AuCoS$_{2}$ (P6$_{3}$/mmc), (11$\bar{2}$0) facet, 5.0-Å-thick slab by SevenNet-l3i5 (machine-learned potential) => surface energy 0.50 J/m²
Ti2Pd3Te8Se2 (P3m1) by r²SCAN+D3(BJ) => a 3.898 Å, unit-cell parameter c 28.55 Å
CaZn2Si2 (I4/mmm) by r2SCAN => a 4.200 Å, unit-cell parameter c 10.14 Å [experimental value: a = 4.173, c = 10.576 Å (single crystal, single-crystal X-ray diffraction)]
BaSrRhGe (R3m) by HSE06 => density of states within about 0.2 eV of the Fermi energy 0.847 states/eV per atom
wurtzite GaAs (P63mc), Sb substituting for As, 1 in 24 by r2SCAN => energy of substitution 0.68 eV
Zr$_{3}$Ru$_{2}$NiGa$_{3}$ (P$\bar{6}$2m), (10$\bar{1}$0) facet, 6.1-Å-thick slab by r2SCAN => surface energy 2.10 J/m²
NaRhS$_{2}$ (P$\bar{3}$m1) by rSCAN => hole conductivity effective mass (directional harmonic mean) 1.344 m_e
Ag$_{3}$Cu$_{4}$ (P1), neutral $\mathrm{V_{Ag}}$ (next to 5 Ag and 7 Cu), 35-atom cell, Cu-rich growth conditions by MACE-MPA-0 (machine-learned potential) => E$_{form}$ 1.08 eV
La$_{3}$NiBi (R$\bar{3}$m) by N12 => density of states within about 0.4 eV of the Fermi energy 1.349 states/eV per atom
CsRb$_{4}$I$_{5}$ (R$\bar{3}$m) by SG4 => calculated minimum vertical band gap 3.852 eV
SrPdNiGa$_{5}$ (Imm2), (010) facet, 17.8-Å-thick slab by HSE06 (remark: doubtful: it includes the strain energy of another functional's geometry) => surface energy 1.12 J/m²
FeRhCo$_{2}$ (I$\bar{4}$m2), (100) facet, 5.4-Å-thick slab by r²SCAN+rVV10 (remark: doubtful: it includes the strain energy of another functional's geometry) => surface energy 2.65 J/m²
double perovskite Sc$_{2}$MnNiO$_{6}$, (010) facet, 5.3-Å-thick slab by r2SCAN (remark: not the ground state) => magnetic moment 0.50 μB per atom
Ru$_{6}$Ta$_{3}$Mo$_{3}$Ni$_{4}$ (Fmm2) by HSE06 => density of states within about 0.4 eV of the Fermi energy 0.643 states/eV per atom
Ga$_{2}$Al$_{5}$P$_{5}$As$_{2}$ (Cm), neutral $\mathrm{As_{Al}}$ (site 2 of 5), supercell size: 28 atoms, reference: pure elements by r2SCAN => E$_{form}$ 3.10 eV
Nb$_{6}$Mn$_{3}$O$_{11}$ (P$\bar{3}$m1), neutral $\mathrm{V_{Nb}}$, supercell size: 40 atoms, reference: pure elements by r²SCAN+rVV10 (remark: not the ground state; doubtful: it includes the strain energy of another functional's geometry) => E$_{form}$ 3.60 eV